Within HSE06, monoclinic Cs2Cu2SnO4 (space group C2/c) is found to have a calculated smallest direct gap of 3.13 eV and a calculated band gap with SOC of 3.12 eV.
orthorhombic Ga(OH)2F (space group P2_12_12_1) was studied in HSE06, where its calculated smallest direct gap equals 6.00 eV.
tetragonal CdAs2 (space group I4_122) was studied in HSE06, where its calculated smallest direct gap equals 1.50 eV, its calculated band gap with SOC equals 0.92 eV, its calculated density equals 5.69 g/cm^3 and its energy above the lowest-energy combination of other phases equals 6 meV per atom. Experimentally, it has a band gap of 1.0 eV (298 K) and a density of 5.88 g/cm³ (tetragonal).
Within r2SCANh, hexagonal CsGdO2 (space group P6_3/mmc) is found to have a calculated smallest direct gap of 4.04 eV, a calculated band gap with SOC of 4.01 eV, a calculated density of 7.03 g/cm^3 and an energy above the lowest-energy combination of other phases of -53 meV per atom.
Ba2Zr2TiO8 (space group Cm) was studied in HSE06, where its calculated smallest direct gap equals 4.43 eV and its calculated band gap with SOC equals 4.17 eV.
Within HSE06, CuAlSi2P4 (space group I-42m) is found to have a calculated smallest direct gap of 1.26 eV.
Within HSE06, monoclinic Cd5O2(PO4)2 (space group P2_1/c) is found to have a calculated smallest direct gap of 3.21 eV and a calculated band gap with SOC of 3.11 eV.
Within HSE06, monoclinic BaTi2O5 (space group C2) is found to have a calculated smallest direct gap of 4.21 eV and a calculated band gap with SOC of 3.68 eV. In the lab, it shows a band gap of 3.4 eV (single crystal, optical absorption edge).
rhombohedral Ca5TeSe4 (space group R-3m) was studied in HSE06, where its calculated smallest direct gap equals 3.12 eV and its calculated band gap with SOC equals 1.96 eV.
hexagonal WO3 (space group P6mm) was studied in HSE06, where its calculated smallest direct gap equals 4.22 eV. Measurements on WO3 (P21/c) find a smallest direct gap of 3.5 eV (direct optical gap, photoelectrochemical).
Within HSE06, monoclinic EuP5O14 (space group P2_1/c) is found to have a calculated smallest direct gap of 3.44 eV.
Ca2Sc2O5 (space group Pnma) was studied in HSE06, where its calculated smallest direct gap equals 5.34 eV.
Within HSE06, BiAl(BO3)2 (space group R-3) is found to have a calculated smallest direct gap of 5.80 eV and a calculated band gap with SOC of 4.46 eV.
alpha-LiGaO2 (space group R-3m) was studied in HSE06, where its calculated smallest direct gap equals 6.12 eV. When LiGaO2 (Pna21) is measured, the band gap is 5.6 eV (powder, optical band gap).
NiSiO3 (space group P21/c) was studied in r2SCAN, where its calculated smallest direct gap equals 2.53 eV.
rhombohedral Sn2P2Se6 (space group R-3) was studied in HSE06, where its calculated smallest direct gap equals 1.76 eV. In experiments on Sn2P2Se6 (Pc), the band gap is 2.0 eV (77 K).